Simulation summary

Q: What does r2SCAN meta-GGA give for TiSi2 (space group P2_1/m)?
A: The density of states within about 0.4 eV of the Fermi level is 0.264 states/eV per atom and the highest zone-centre vibration of the computed cell is 473.9 cm⁻¹.

Task: estimate the HSE06 hybrid DFT result for YZn2Ge (space group P4/mmm) ((001) biaxial strain, ε = +0.8%).
Answer: theoretical band gap 0.00 eV

Q: What does PBEsol+D3(BJ) give for Cs2SF4Cl2 (space group I4/m)?
A: The theoretical smallest direct gap is 2.284 eV.

Q: What does GAM give for MgIn2Se4 (space group I-42m)?
A: The volume is 31.0 Å³/atom.

Q: What does PET-MAD-S 1.6+D3(BJ) (machine-learned potential) give for Al4Te2SeS (space group R3m)?
A: The shear modulus (Hill average) is 17.10 GPa, the Young's modulus (Hill average) is 41.51 GPa, the elastic constant C11 is 84.08 GPa, the elastic constant C12 is 20.34 GPa, the elastic constant C13 is 8.12 GPa and the elastic constant C33 is 22.51 GPa.

Task: estimate the HSE06 hybrid DFT result for ScZrRuPt (space group F-43m) ((001) biaxial strain, ε = +2%).
Answer: density of states within about 0.2 eV of the Fermi level 0.496 states/eV per atom, mean Fermi velocity 5.809 10⁵ m/s and mean in-plane stress, positive in tension 1.561 GPa

Task: estimate the r²SCAN+D4 result for MgZn4Se5 (space group I-4m2).
Answer: static dielectric constant 8.8

Task: estimate the HSE06 hybrid DFT result for NiSi (space group Pmmn).
Answer: density of states within about 0.2 eV of the Fermi level 0.195 states/eV per atom and mean Fermi velocity 7.540 10⁵ m/s

Q: What does EAM (force field) give for Ta2PtAl3 (space group R-3m) (remark: doubtful: it relaxed to a cell whose proportions differ from the given one's by over 8%)?
A: The shear modulus (Hill average) is 32.44 GPa, the Young's modulus (Hill average) is 89.98 GPa, the elastic constant C11 is 174.0 GPa, the elastic constant C12 is 115.2 GPa, the elastic constant C13 is 108.0 GPa and the elastic constant C33 is 182.5 GPa.

Q: What does HSE06+D3(BJ) give for HfZrTiSeS5 (space group Cm)?
A: The theoretical band gap is 0.91 eV.

Q: What does r²SCAN+D4 give for BeTe (space group P4_2/mnm) (uniaxial strain ε = -1% along [110])?
A: The lowest optical phonon at the zone centre (negative if imaginary) is 19.52 cm⁻¹, the mean electronic relative permittivity is 6.562 and the long-wavelength refractive index (mean over directions) is 2.562.
As measured, unstrained BeTe (F-43m) has an electronic permittivity of 6.9 and a refractive index of 2.65 (at 589 nm).

Task: estimate the HSE06 hybrid DFT result for Mn4SSe3 (space group Cm) (cell parameters taken from Zn4SSe3).
Answer: largest spin moment on one atom 4.496 μB

Task: estimate the HSE06 hybrid DFT result for Zn5S2Se3 (space group R-3m).
Answer: density of states within about 0.2 eV of the Fermi level 0.068 states/eV per atom

Q: What does HSE06+BSE give for Sr2TaNbF14 (space group Pm) ((001) biaxial strain, ε = -0.75%)?
A: The binding energy of the lowest direct exciton is 3.035 eV, the energy of the lowest bright exciton is 5.518 eV and the refractive index at 589 nm with excitons is 1.634.

Task: estimate the TM result for MgPb2Sn2Se5 (space group Imm2) (remark: doubtful: the gap is so narrow that the bands may be crossed or inverted).
Answer: theoretical smallest direct gap 0.291 eV

Task: estimate the SevenNet-0 (machine-learned potential) result for IrPS (space group P2_13).
Answer: volume 15.4 Å³/atom

Q: What does r2SCAN meta-GGA give for CaMg2Hg2 (space group I4/mmm) (cell parameters taken from CaMg2Au2)?
A: The density of states within about 0.2 eV of the Fermi level is 0.462 states/eV per atom.

Q: What does r2SCAN meta-GGA give for LiAgP2 (space group C2/m)?
A: The formation energy is -0.27 eV/atom.

Q: What does DFT-LDA give for ZrO2 (space group P4_2/nmc)?
A: The volume is 10.8 Å³/atom.
Experimentally, it has a volume of 11.16 Å³/atom (diffraction).

Q: What does rVV10 give for I2Cl (space group C2)?
A: The theoretical band gap is 1.09 eV.

Task: estimate the MACE-MPA-0 (machine-learned potential) result for HfTiBS (space group P63mc).
Answer: bulk modulus 147 GPa

Task: estimate the TASK result for GdGaO3 (space group R-3c) (remark: doubtful).
Answer: hole mass (harmonic mean over directions) 1.723 m_e

Task: estimate the r2SCAN meta-GGA result for In2GaP3 (space group I-4m2) ((001) biaxial strain, ε = -2.25%).
Answer: energy relative to the unstrained cell 8.658 meV/atom and mean in-plane stress, positive in tension -2.635 GPa

Task: estimate the SOGGA result for SnVAsO6 (space group P312) (remark: not the ground state).
Answer: magnetic moment 0.20 μB/atom

Task: estimate the PET-OMAD-S (machine-learned potential) result for 2H-SiC ((11-20) biaxial strain, ε = +1.5%).
Answer: energy relative to the unstrained cell 7.517 meV/atom and mean in-plane stress, positive in tension 7.600 GPa

Q: What does AM05 give for Nb2Fe3Co (space group R-3m) (remark: doubtful: it includes the strain energy of another functional's geometry)?
A: The formation energy is -0.20 eV/atom.

Task: estimate the DFT (PBEsol) result for CrCo5 (space group Cmmm) (remark: doubtful; without LO-TO splitting).
Answer: highest zone-center phonon 271 cm-1

Q: What does HSE06 hybrid DFT give for Hg7Se6Te (space group R3m) (at a pressure of 1 GPa)?
A: The theoretical band gap is 0.00 eV.

Task: estimate the DFT (PBEsol) result for Ga6AlN7 (space group I-4m2).
Answer: static dielectric constant 10.2

Task: estimate the DD-r²SCANH result for V2O5 (space group P-1).
Answer: theoretical smallest direct gap 3.878 eV
In the lab, V2O5 (Pmmn) shows a smallest direct gap of 2.3 eV (powder, diffuse reflectance).

Q: What does DFT (PBEsol) give for MgScRh (space group P-62m)?
A: The lowest optical phonon at the zone centre (negative if imaginary) is 77.74 cm⁻¹, the resistivity from phonons at 300 K (in the basal plane) is 54.31 μΩ cm, the resistivity from phonons at 300 K (along c) is 54.03 μΩ cm, the electron-phonon coupling constant λ is 0.508 and the electrons' mean free path at 300 K is 3.598 nm.

Q: What does mBJ give for CuZnHgBS4 (space group I-4)?
A: The electron effective mass is 0.28 m_e.